DFT results

Compound, Symmetry, System, experiment, Method, Remark, Result
In8As7Sb, I-42m, -, -, MACE-MPA-0 (machine-learned potential), -, volume per atom 30.5 Å^3/atom
C6H4N2Se, P21/c, P = 6 GPa, -, rVV10, without LO-TO splitting, ω_max(Γ) 3179 1/cm
molybdenum digermanide, P6222, -, MoGe2 (Pnma): volume = 15.65 Å³/atom (diffraction), hybrid DFT (HSE06), -, volume per atom 14.8 Å^3/atom
AlNa2H5, P4/mmm, +2.4% equibiaxial strain in (110), -, r2SCAN+rVV10, -, directional harmonic mean hole mass ⟨1/mh*⟩⁻¹ 0.917 m0; median energy of optical transitions 7.498 eV; E_strain 2.745 meV atom⁻¹; average of the two in-plane principal stresses (tension taken as positive) 1.447 GPa
Nb3Co2Cu, P4/mmm, -, -, DFT (LDA), -, calculated electronic band gap 0.00 eV
CoPdPt6Ni6, Cm, -, -, EAM (force field), -, incompressibility 200 GPa
ZnCa2BaSi2O8, P-3m1, -, -, DFT (PBEsol), doubtful, directional harmonic mean hole mass ⟨1/mh*⟩⁻¹ 1.958 m0
C4H6N2Te2Ge, Pmmn, P = 3 GPa, -, vdW-DF3-opt1, -, calculated electronic band gap 1.92 eV